Compound, Symmetry, Case, experiment, Functional, Remark, Result
SiIn, "I-4m2, tetragonal", at 0.5 GPa, -, PW91, -, mean atomic volume 22 A^3/atom
CaAl2HfO6, P4/mmm, -, -, MACE-MPA-0 (machine-learned potential), -, bulk elastic modulus 190 GPa
Ga2AlP3, P3m1, +1% biaxial strain in the (0001) plane, -, PBE+D3(BJ)+SOC, -, theoretical lowest direct bandgap 1.792 eV
Ba2BiSbS6, "C2/m, monoclinic", -, -, PBE, -, shortest center-to-vertex distance in the Bi coordination polyhedron 2.773 Å; longest Bi–neighbour distance in the first coordination sphere 2.776 Å
In2GaAlAs4, Pmm2, -, -, MACE-MPA-0 (machine-learned potential), -, lowest optical-branch frequency at the BZ center (negative for an imaginary mode) 52.00 cm⁻¹
SrSc2ZrO6, "Pmc2_1, orthorhombic", -, -, PBEsol, -, "density 5.033 g/cc; mean nearest-neighbour (NN) spacing 2.096 Å; cell length a 8.067 Å; cell length b 5.332 Å; cell length c 5.595 Å; ⟨d_NN⟩ (Zr site, 6-fold coordination) 2.207 Å"
Cd3S2Se, "P3m1, trigonal", -, -, GW (G0W0 from LDA), -, theoretical lowest direct bandgap 1.217 eV
ZnCr2O4, "I4_1/amd, tetragonal", +2.25% biaxial strain in the (001) plane, "unstrained ZnCr2O4 (Fd-3m): density 5.29 g/cm³ (298 K); unstrained ZnCr2O4 (I41/amd): a = 5.888, c = 8.309 Å (5.4 K, synchrotron X-ray powder diffraction)", PBEsol, -, cell length a 6.028 Å; cell length c 7.914 Å; density 5.391 g/cc; mean nearest-neighbour (NN) spacing 1.975 Å; shortest center-to-vertex distance in the Cr coordination polyhedron 1.979 Å; longest Cr–neighbour distance in the first coordination sphere 1.997 Å
Ta5MoN6, "P-6m2, hexagonal", -, -, vdW-DF-C09, -, mean atomic volume 11 A^3/atom
ordered Ge0.8Si0.2, "Imma, orthorhombic", "+3% biaxial strain in the (001) plane, other dimensions held", -, Tersoff (force field), -, elastic strain energy 21.95 meV atom⁻¹; mean in-plane stress (negative in compression) 4.978 GPa
Nd2NiO4, "I4/mmm, tetragonal", -, -, PBEsol, -, net magnetic moment μ 0.8 μB/atom
TiZr2TaSi4, "Pmm2, orthorhombic", -, -, PBE, -, mean atomic volume 17 A^3/atom
B4NPSb2, R3m, at 1 GPa, -, r2SCAN, -, density of states within about 0.2 eV of the Fermi energy 0.053 states/eV per atom
Li4BaN2, I41/amd, "+1% biaxial strain in the (110) plane, other dimensions held", -, PBEsol, -, effective mass of electrons 0.28 m_e
HfTe2, -, sheet, -, WC, -, density of states within about 0.2 eV of the Fermi energy 0.298 states/eV per atom
B2 NbRu, Pm-3m, -, volume 16.14 Å³/atom (diffraction), MACE-MPA-0 (machine-learned potential), -, mean atomic volume 16 A^3/atom
Bi2Ni2Al2O9, "Pbam, orthorhombic", -, -, PBE+U, -, ΔE_f -2.0 eV atom⁻¹
HgPb3STe3, "Pmm2, orthorhombic", -, -, LDA, without LO-TO splitting, ω_max(Γ) 222 cm⁻¹
beta-P4S5, -, at 1 GPa, -, rev-vdW-DF2, -, theoretical lowest direct bandgap 2.009 eV
Li2MnF5, C2/c, +2% uniaxial strain along [010], -, PBEsol, not the ground state, longest F–neighbour distance in the first coordination sphere 2.226 Å; mean transverse strain ε_trans -0.701 %
Al3Sb2As, "I-4m2, tetragonal", -, -, PBE, -, hole effective mass (harmonic mean over directions) 0.172 m_e; Voigt–Reuss–Hill shear modulus 31.66 GPa; aggregate Young's modulus Y (VRH) 79.50 GPa; elastic stiffness constant C11 102.7 GPa; elastic stiffness constant C12 21.31 GPa
Si3C5, -, "isolated sheet, +1.6% biaxial strain in its plane", -, PBEsol, doubtful, EA 4.2 eV
α-quartz SiO2, "P3_221, trigonal", +0.75% biaxial strain in the (11-20) plane, -, PBEsol, -, elastic strain energy 0.287 meV atom⁻¹; mean in-plane stress (negative in compression) 0.720 GPa
LuAuSn, "F-43m, cubic", at 3 GPa, "LuAuSn (MgAgAs type, F-43m) at ambient pressure: a = 6.563 Å (X-ray powder diffraction)", PBE, -, cell length a 6.586 Å; density 11.41 g/cc; mean nearest-neighbour (NN) spacing 2.852 Å; shortest center-to-vertex distance in the Au coordination polyhedron 2.852 Å; longest Au–neighbour distance in the first coordination sphere 2.852 Å; relative change in volume ΔV/V_0 -3.212 %
ordered Si0.125Ge0.875, "Cm, monoclinic", "+2% biaxial strain in the (010) plane, other dimensions held", -, r2SCAN, -, elastic strain energy 9.714 meV atom⁻¹; mean in-plane stress (negative in compression) 3.572 GPa
Na2CuSbO4, P-6m2, -, -, SevenNet-0 (machine-learned potential), -, lowest optical-branch frequency at the BZ center (negative for an imaginary mode) -45.91 cm⁻¹
NaSbO3, "P4/mbm, tetragonal", -, NaSbO3 (R-3): volume 12.92 Å³/atom (diffraction), r2SCAN, -, mean atomic volume 12 A^3/atom
Sn4S2SeTe, -, sheet, -, PBEsol, -, mean nearest-neighbour (NN) spacing 2.659 Å; thickness t measured between outermost atomic centres 2.981 Å; cell length a 4.192 Å; cell length b 8.654 Å; first-shell ⟨d⟩ at the Sn site 2.745 Å
BaTi2SnO6, "P4/mmm, tetragonal", -, -, PBEsol, -, cell length a 3.940 Å; cell length c 7.864 Å; density 6.090 g/cc; mean nearest-neighbour (NN) spacing 2.122 Å
LaBiScAlO6, "I-4, tetragonal", -, -, SevenNet-l3i5 (machine-learned potential), -, lowest optical-branch frequency at the BZ center (negative for an imaginary mode) -144.1 cm⁻¹
MgCoO2, "P4/mmm, tetragonal", -, -, PBEsol, -, net magnetic moment μ 0.4 μB/atom
GeSi5, "Imm2, orthorhombic", at 8 GPa, -, PBEsol, -, longest Ge–neighbour distance in the first coordination sphere 2.338 Å; relative change in volume ΔV/V_0 -7.297 %